Calculated properties

HfZrS3Se in P3m1 | PBE+D3(BJ) | bulk modulus B 39 GPa
monoclinic CaCdMg<sub>2</sub>Se<sub>4</sub> in Cm, no. 8 | DFT (PBEsol) | bulk modulus B 43 GPa
cubic InV<sub>3</sub>N<sub>4</sub> in Pm-3m, no. 221 | DFT (PBE) (remark: not the ground state; doubtful) | bulk modulus B 223 GPa
LiScO2 in R-3m | MACE-MPA-0 (machine-learned potential) | bulk modulus B 111 GPa
orthorhombic Ni<sub>3</sub>IrSi<sub>8</sub> in Cmmm, no. 65 | MACE-MPA-0 (machine-learned potential) | bulk modulus B 163 GPa
HfIn3N4 in Pm-3m | PET-OMAD-S (machine-learned potential) | bulk modulus B 184 GPa
Y2Sc2AlN5 in I4/mmm | PET-OMAD-S (machine-learned potential) | bulk modulus B 177 GPa
monoclinic Zr<sub>3</sub>SnS<sub>2</sub>Se<sub>6</sub> in Pm, no. 6 | GFN1-xTB (tight binding) (remark: doubtful: it relaxed to a cell whose proportions differ from the given one's by over 8%) | bulk modulus B 43 GPa
hexagonal AlMoTi<sub>2</sub>C<sub>2</sub> in P6<sub>3</sub>mc, no. 186 | PET-OMat-S (machine-learned potential) | bulk modulus B 178 GPa
Pb3As2O8 in C2 | PET-OMAD-S (machine-learned potential) | bulk modulus B 35 GPa
monoclinic Pt<sub>3</sub>CoSi<sub>4</sub> in Pm, no. 6 | PET-OMat-S (machine-learned potential) | bulk modulus B 181 GPa
hexagonal WN in P-6m2, no. 187 | PET-OMAD-S (machine-learned potential) | bulk modulus B 361 GPa [experiment: bulk modulus 342 GPa (powder, hydrostatic volume compression)]
triclinic ordered Sc<sub>0.2</sub>Ga<sub>0.4</sub>Al<sub>0.4</sub>N in P-1, no. 2 | PET-OMat-S+D3(BJ) (machine-learned potential) | bulk modulus B 220 GPa
cubic Ag in Fm-3m, no. 225 | vdW-DF-C09 | bulk modulus B 113 GPa [experiment: bulk modulus 100 GPa (fcc, commercial purity)]
pyrite-type CdS<sub>2</sub> | DFT (PBE) | bulk modulus B 57 GPa
TaW2Mo2C5 in P-6m2 | PET-OMat-S (machine-learned potential) | bulk modulus B 343 GPa
L12 AlNi<sub>3</sub> | DFT (PBE) | bulk modulus B 180 GPa [experiment: bulk modulus 174 GPa]
tetragonal MoTiC<sub>2</sub> in P4/mmm, no. 123 | r2SCAN meta-GGA | bulk modulus B 311 GPa
Mo2S3Te in Imm2 | SevenNet-0+D3(BJ) (machine-learned potential) | bulk modulus B 59 GPa
trigonal ordered CGe<sub>2.5</sub>Si<sub>2.5</sub> in P3m1, no. 156 | PET-OMat-S (machine-learned potential) | bulk modulus B 79 GPa
SnSi2Ge3 in C2221 | PET-MAD-S 1.6 (machine-learned potential) | bulk modulus B 67 GPa
PbS in P63/mmc, started as NiAs type | DFT-LDA | bulk modulus B 62 GPa [experiment: PbS (galena, Fm-3m): bulk modulus 62.2 GPa (single crystal, 298 K, from single-crystal elastic constants)]
monoclinic ordered In<sub>0.5</sub>Ga<sub>0.5</sub>S in Pm, no. 6 | PET-MAD-S 1.6+D3(BJ) (machine-learned potential) | bulk modulus B 35 GPa
cubic Se in Pm-3m, no. 221 | BLYP | bulk modulus B 57 GPa [experiment: Se (hexagonal, P3121): bulk modulus 7.9 GPa (piston displacement)]
monoclinic NiIr<sub>3</sub>GeSi<sub>3</sub> in Pm, no. 6 | SevenNet-l3i5 (machine-learned potential) | bulk modulus B 163 GPa
cubic PbCsI<sub>3</sub> in Pm-3m, no. 221 | BLYP | bulk modulus B 12 GPa [experiment: PbCsI3 (Pnma): bulk modulus 14 GPa (powder, synchrotron XRD in a diamond anvil cell)]
trigonal Sn<sub>4</sub>Cu<sub>2</sub>NiPd in P-3m1, no. 164 | SevenNet-l3i5 (machine-learned potential) | bulk modulus B 85 GPa
PbFe2SnO6 in R3 | DFT (PBE) | bulk modulus B 116 GPa
orthorhombic TiSiO<sub>4</sub> in Cmmm, no. 65 | MACE-MPA-0+D3(BJ) (machine-learned potential) | bulk modulus B 262 GPa
monoclinic ordered In<sub>0.125</sub>Ga<sub>0.125</sub>Al<sub>0.75</sub>N in Pm, no. 6 | PET-MAD-S 1.6 (machine-learned potential) | bulk modulus B 190 GPa
TaW2MoS8 in Pmm2 | GFN1-xTB (tight binding) | bulk modulus B 61 GPa
cubic Ni in Fm-3m, no. 225 | DFT (PBE) | bulk modulus B 196 GPa [experiment: bulk modulus 180 GPa (fcc, approximate value)]